First-principles data

We ran MACE-MPA-0 (machine-learned potential) on tetragonal yttrium dicarbide (No. 139) and found that its atomic volume is 14.0 A^3/atom. Experimentally, it has a volume of 13.95 Å³/atom (diffraction).

When hcp ruthenium (No. 194) is calculated with r2SCAN, the atomic volume is 13.5 A^3/atom. Measurements on it find a volume of 13.55 Å³/atom (diffraction).

When rhombohedral NaNSiO (No. 160) is calculated with revPBE, the calculated minimum direct band gap is 0.486 eV.

When alpha-magnesium bismuthide is calculated with PBEsol, the Hill-averaged shear modulus G_H is 15.74 GPa, the E_Hill is 41.76 GPa, the single-crystal elastic constant C11 is 62.72 GPa, the single-crystal elastic constant C12 is 35.96 GPa, the single-crystal elastic constant C13 is 23.35 GPa and the single-crystal elastic constant C33 is 70.59 GPa. As measured, it has a shear modulus of 13.4 GPa (resonant ultrasound spectroscopy) and a Young's modulus of 36 GPa (by resonant ultrasound spectroscopy).

We ran PET-MAD-S 1.6 (machine-learned potential) on rock-salt scandium monosulfide (No. 225) (+3% biaxial strain in the (111) plane, other dimensions held) and found that its strain energy per atom is 21.87 meV/atom and its half-trace of the in-plane stress tensor (compression negative) is 6.171 GPa.

When fcc gold is calculated with PBEsol, the electron-phonon coupling constant λ is 0.164 and the electron MFP at 300 K is 36.36 nm. Measurements on Au (Fm-3m) find an electron–phonon coupling constant of 0.13 (femtosecond pump-probe reflectivity).

We ran PBEsol on CsNaI2 (P4/mmm) and found that its bulk modulus is 12 GPa.

When frankdicksonite (barium fluoride) (at 8 GPa) is calculated with LDA, the calculated energy gap is 7.07 eV. When BaF2 (Fm-3m) at ambient pressure is measured, the band gap is 10.5 eV.

When cubic lutetium dihydride (+1.5% biaxial strain in the (001) plane) is calculated with vdW-DF-cx, the lowest ω_opt(Γ) (< 0 if imaginary) is 971.2 cm^-1.

When LiAlGe (F-43m) is calculated with PET-OMAD-S (machine-learned potential) (remark: without LO-TO splitting), the maximum zone-center phonon frequency (no LO-TO splitting) is 332 cm^-1.

When trigonal indium aluminum nitride (InAl2N3) (No. 156) is calculated with PBEsol, the θ_D from the mean sound velocity is 607.8 K.

We ran GW (G₀W₀@LDA) on cubic gallium arsenide and found that its calculated minimum direct band gap is 0.989 eV. In experiments on it, the band gap is 1.4 eV (cubic, 298 K).

When fluorite-type PtAl2 (Fm-3m) is calculated with PBE, the near-Fermi-level density of states (DOS, window half-width ≈ 0.2 eV) is 0.397 states/eV per atom, the average electron speed at the Fermi level is 9.918 10⁵ m/s, the Hill-averaged shear modulus G_H is 39.26 GPa, the E_Hill is 107.0 GPa, the single-crystal elastic constant C11 is 173.0 GPa and the single-crystal elastic constant C12 is 108.8 GPa.

We ran GW (G₀W₀@LDA) on c-boron nitride and found that its calculated energy gap is 6.24 eV. As measured, it has a band gap of 6.0 eV (cubic).

When TaMo3 (P4/mmm) is calculated with r2SCAN, the basal-plane ρ_e-ph at 300 K is 4.561 micro-ohm cm, the phonon-limited resistivity along the c axis at 300 K is 4.510 micro-ohm cm, the electron-phonon coupling constant λ is 0.249 and the electron MFP at 300 K is 19.00 nm.

We ran PBEsol on rock-salt BaTe (Fm-3m) and found that its atomic volume is 42.0 A^3/atom. When it is measured, the volume is 42.62 Å³/atom (diffraction).

We ran PBE on NbMo (P21/m) and found that its near-Fermi-level density of states (DOS, window half-width ≈ 0.2 eV) is 0.623 states/eV per atom and its average electron speed at the Fermi level is 6.540 10⁵ m/s.

When B2 ruthenium aluminide (at 12 GPa) is calculated with PBEsol (remark: without LO-TO splitting), the maximum zone-center phonon frequency (no LO-TO splitting) is 354 cm^-1.

When hexagonal close-packed lutetium is calculated with AM05, the atomic volume is 27.6 A^3/atom. Experiment gives it a volume of 29.50 Å³/atom (diffraction).

When hexagonal zinc sulfide is calculated with r2SCAN, the calculated energy gap is 2.79 eV. Experiment gives it a band gap of 3.91 eV (2H, 2 K, gap at Gamma).

When rhombohedral Ag-Au-Sn compound AgAuSn (No. 160) is calculated with PBEsol, the single-crystal elastic constant C13 is 90.78 GPa, the single-crystal elastic constant C33 is 153.3 GPa, the single-crystal elastic constant C44 is 36.45 GPa, the ν (Hill average) is 0.400, the v_L (polycrystal) is 3.103 km/s and the transverse acoustic velocity v_T in polycrystalline form is 1.266 km/s.

We ran PBEsol on CrB-type NbB (Cmcm) (+0.5% uniaxial strain along [010]) (remark: without LO-TO splitting) and found that its maximum zone-center phonon frequency (no LO-TO splitting) is 625 cm^-1.

We ran GLLB-SC on pyrite FeS2 (Pa-3) and found that its m_e* is 0.44 m₀.

When tetragonal ordered GaSb0.5P0.5 (No. 115) is calculated with PBEsol, the atomic volume is 24.1 A^3/atom.

When antifluorite rubidium telluride (No. 225) is calculated with HSE06, the calculated minimum direct band gap is 2.791 eV.

We ran MACE-MPA-0 (machine-learned potential) on cubic lithium antimonide (No. 225) (-1.5% uniaxial strain along [111]) and found that its atomic volume is 17.4 A^3/atom. In the lab, unstrained Li3Sb (Fm-3m) shows a volume of 17.75 Å³/atom (diffraction).

We ran PBEsol on tetragonal TiSiC2 (No. 115) (-1% biaxial strain in the (110) plane) and found that its m_e* is 0.50 m₀.

We ran PBEsol on cubic yttrium carbide (YC6) (No. 221) and found that its lowest ω_opt(Γ) (< 0 if imaginary) is -751.5 cm^-1.

When cubic scandium nitride (+1.5% biaxial strain in the (001) plane) is calculated with PBEsol (remark: without LO-TO splitting), the maximum zone-center phonon frequency (no LO-TO splitting) is 333 cm^-1. Experiment gives ScN (Fm-3m) a highest zone-centre phonon of 340.7 cm⁻¹ (film, spectroscopic ellipsometry).

When tetragonal hafnium tantalum niobium nitride (HfTaNbN3) (No. 107) is calculated with PBEsol, the calculated energy gap is 0.00 eV.

When tetragonal Ti-Ru-Ag-Al compound TiRuAgAl (No. 119) is calculated with PBEsol, the lowest ω_opt(Γ) (< 0 if imaginary) is 117.1 cm^-1.

When L12 NbRh3 is calculated with PBEsol, the atomic volume is 14.2 A^3/atom. As measured, NbRh3 (Pm-3m) has a volume of 14.34 Å³/atom (diffraction).